{"compound": "RbLiNb₂O₆", "space_group": "No. 146", "method": "WC", "remark": "doubtful", "hole effective mass (harmonic mean over directions) [m_e]": 6.022}
{"compound": "Mg₂TiGeO₆", "space_group": "No. 146", "method": "DFT (PBE)", "hole effective mass (harmonic mean over directions) [m_e]": 1.639}
{"compound": "Cd3ZnSeTe3", "space_group": "R3m", "system": "at 0.5 GPa", "method": "DFT (PBEsol)", "hole effective mass (harmonic mean over directions) [m_e]": 0.144}
{"compound": "alpha-cesium lead tribromide", "system": "-3% uniaxial strain along [110]", "method": "r2SCAN meta-GGA", "hole effective mass (harmonic mean over directions) [m_e]": 0.171, "energy relative to the unstrained structure [meV/atom]": 2.059, "uniaxial stress σ (positive in tension) [GPa]": -0.506, "lab value": "unstrained CsPbBr3 (Pnma): hole mass 0.24 m_e (single crystal, angle-resolved photoelectron spectroscopy)"}